Simulation summary

At the PBEsol level, Ti2VMoN4 [P-6m2] shows a single-crystal elastic constant C33 of 762.0 GPa, a single-crystal elastic constant C44 of 227.7 GPa, a ν_VRH of 0.223, an aggregate compressional wave velocity VP of 9.615 km/s, a speed of sound (shear waves, polycrystal) of 5.739 km/s and an elastic Debye temperature θD of 899.5 K.
When TaNO (C2/m) is measured, a = 12.931, b = 3.874, c = 6.698 Å (powder X-ray diffraction, on the paper's own axes). According to r2SCAN, gamma-TaNO has an a of 13.06 Å, a b-axis length of 3.857 Å, a c of 6.722 Å, a D_calc of 8.685 g/cc, a mean nearest-neighbour distance of 1.944 Å and an angle β between the conventional lattice vectors a and c of 107.7 degrees.
According to HSE06, ordered Ge0.5Si2.5N4 [F-43m, No. 216] (uniaxial strain ∥ [111]: -1.6%) has a calculated Eg^dir of 4.645 eV, a strain energy per atom of 5.136 meV/atom and a uniaxial stress σ (positive in tension) of -12.26 GPa.
At the Stillinger-Weber (force field) level, wurtzite ZnS [P63mc] (-0.8% uniaxial strain along [11-20]) shows a strain energy per atom of 0.270 meV/atom and a uniaxial stress σ (positive in tension) of -0.561 GPa.